compound	space group	method	remark	formation energy per atom [eV per atom]	expt.
K₂Ca₂PAs	P4mm	DFT (PBEsol)	-	-0.82	-
Sn3Si4Ge7	R3m	r2SCAN+SOC	doubtful: it includes the strain energy of another functional's geometry	0.08	-
K₂Na₂Cu₄Te₃Se	Cm	HSE06 hybrid DFT	-	-0.73	-
TaW₂Cr	Imm2	AM05	-	0.01	-
NiSiGe	F-43m	HSE06 hybrid DFT	doubtful: it includes the strain energy of another functional's geometry	-0.22	-
TaWTi	Amm2	SG4	doubtful: it includes the strain energy of another functional's geometry	-0.01	-
K₂O	P4₂/mnm	r2SCAN meta-GGA	-	-1.12	K2O (Fm-3m): formation enthalpy -363.3 kJ/mol, or -1.255 eV/atom (298 K, Kubaschewski thermochemical tables)
Sc3HfZr2P6	C2/m	HSE06 hybrid DFT	-	-1.62	-
Nb6PdAu	Pm-3	DFT-LDA	-	-0.16	-
RbAgAlF₆	C2	r2SCAN meta-GGA	-	-2.79	-
Pb2HgZn3Te6	P3m1	MACE-MPA-0 (machine-learned potential)	-	-0.34	-
RbIF₆	R-3m	PET-MAD-S 1.6 (machine-learned potential)	-	-2.06	-
Ti₃Mo₃AgCu	R3	DFT (PBEsol)	-	0.04	-
MgAuIn	F-43m	HSE06 hybrid DFT	-	-0.42	-
LiIn3Mn4Sn4	I4mm	MACE-MPA-0 (machine-learned potential)	-	0.05	-
Cs₂CdO₂	I4/mmm	DFT (PBEsol)	-	-1.12	-
BaMgBiBr	R-3m	PET-OMAD-S (machine-learned potential)	-	-1.26	-
Sr₂ZnSi₃	Cm	mBEEF	doubtful: it includes the strain energy of another functional's geometry	-0.24	-
TiNbAlC	P-3m1	HSE06 hybrid DFT	doubtful: it includes the strain energy of another functional's geometry	-0.77	-
Ag₅Mg	R32	PET-MAD-S 1.6 (machine-learned potential)	-	-0.08	-
NaAlSe2	I4/mcm	r2SCAN+SOC	-	-1.20	-
NbPd4	I4/m	HSE06 hybrid DFT	-	-0.48	-
Ta₅Fe	P4/mmm	PET-OMat-S (machine-learned potential)	-	-0.04	-
TiW₆	R-3m	MACE-MPA-0 (machine-learned potential)	-	-0.08	-
baddeleyite-type NbNO	-	r2SCAN meta-GGA	-	-1.99	-
Cs₃RbAuBr₃	Amm2	r2SCAN meta-GGA	-	-1.65	-
Ni2GeS4	I-42m	MACE-MPA-0 (machine-learned potential)	-	-0.25	-
Ag₂Cd₂I₅Cl	Cm	DFT (PBEsol)	-	-0.62	-
ScRhIn₅	P4/mmm	r2SCAN+D3(BJ)-ATM	-	-0.47	-
Na₂TiTeO₆	R-3	DFT (PBEsol)	-	-1.97	-
BiCuHfS₄	Imma	GAM	doubtful: it includes the strain energy of another functional's geometry	-0.57	-
YbIn2Sb2	P-3m1	rVV10	doubtful: it relaxed to a cell whose proportions differ from the given one's by over 8%	-0.27	-